When RaSrPd2O6 (P3m1, #156) is calculated with DFT-r2SCAN, the static ε_r is 15.

We ran DFT (LDA) on CoNi2Si3P6 (C2, #5) and found that its mean density of states in a window of roughly ±0.4 eV centred on E_F is 0.453 states/eV per atom.

When NiSc (Cmcm, #63) is calculated with BEEF-vdW, the volume is 17 Å3/atom. In experiments on NiSc (Pm-3m), the volume is 15.94 Å³/atom (diffraction).

We ran DFT-r2SCAN on La4Pt4SbP3 (Imm2, #44) and found that its formation energy per atom is -1.5 eV per atom.

We ran DFT-r2SCAN on InTaO4 (Cmmm, #65) and found that its formation energy per atom is -2.6 eV per atom.

We ran HISS on CsRbGeCl4 (I4mm) and found that its volume is 33 Å3/atom.

We ran HSE06+D3(BJ) on Nb3S3SeTe2 (Cm, #8) and found that its calculated bandgap is 0.0 eV.

We ran PET-OMat-S (machine-learned potential) on SrEuAu2P2 (Imm2, #44) and found that its formation energy per atom is -0.9 eV per atom.

We ran BLYP on Sr2CoZnO2Se2 (P3m1, #156) (uniaxial strain ε = -1.5% along [11-20]) (remark: not the ground state) and found that its maximum local spin moment is 2.430 μ_B.

We ran DFT-PBEsol on Mg2SiO4 (P-3m1, #164) (uniaxial strain ε = +3.6% along [11-20]) (remark: without LO-TO splitting) and found that its highest phonon wavenumber at q = 0 (without LO–TO splitting) is 953 cm⁻¹. Experimentally, unstrained Mg2SiO4 (spinel, Fd-3m) has a highest zone-centre phonon of 837 cm⁻¹ (powder, micro-Raman).

We ran vdW-DF-cx on Li2CrOF5 (Cm) and found that its maximum local spin moment is 0.985 μ_B.

We ran DFT (LDA) on Cd2Zn2Se3Te (Cm, #8) and found that its CBM effective mass is 0.05 m_0.

When Zn4S3Se (Pmm2) is calculated with DFT-PBEsol (remark: without LO-TO splitting), the highest phonon wavenumber at q = 0 (without LO–TO splitting) is 328 cm⁻¹.

We ran GFN1-xTB (tight binding) on SiGe (Fmmm, #69) and found that its lowest Γ-point phonon frequency excluding acoustic modes (imaginary reported as negative) is 86.24 cm⁻¹.

When Ag2CuVTe4 (P-42m) is calculated with HISS, the bulk modulus B is 20 GPa.

When MoRhAl (I4mm, #107) is calculated with PET-OMat-S (machine-learned potential), the volume is 14 Å3/atom.

When Cd2SnGeAs4 (I-42m) is calculated with LAK, the mean density of states in a window of roughly ±0.4 eV centred on E_F is 0.084 states/eV per atom.

We ran DFT-r2SCAN on CrGaNbVO8 (Cm, #8) and found that its formation energy per atom is -2.5 eV per atom.

We ran DFT-PBEsol on CsPbBiCl6 (P312, #149) and found that its CBM effective mass is 0.79 m_0.

We ran rev-vdW-DF2 on V4W (R-3m, #166) (pressure: 12 GPa) and found that its mean density of states in a window of roughly ±0.2 eV centred on E_F is 1.340 states/eV per atom.

When Ni2CuIn (P4/mmm, #123) is calculated with DFT-PBEsol, the mean density of states in a window of roughly ±0.2 eV centred on E_F is 0.355 states/eV per atom, the Fermi-surface average of v_F is 4.282 10⁵ m/s, the Voigt–Reuss–Hill shear modulus is 71.27 GPa, the Hill Young's modulus E_H is 187.0 GPa, the C11 is 231.6 GPa and the C12 is 122.5 GPa.

We ran DFT-PBEsol on PdSnSb (F-43m, #216) and found that its lowest Γ-point phonon frequency excluding acoustic modes (imaginary reported as negative) is 115.8 cm⁻¹.

We ran r²SCAN+D3(BJ)-ATM on BaLuO6Br (P312, #149) (pressure: 9 GPa) and found that its calculated direct band gap is 1.781 eV.

We ran DFT (LDA) on Ni2Ag3 (R-3m, #166) (in the Pt2Ag3 lattice) and found that its mean density of states in a window of roughly ±0.2 eV centred on E_F is 1.075 states/eV per atom, its spin polarization near the Fermi level is -51.88 % and its maximum local spin moment is 0.346 μ_B.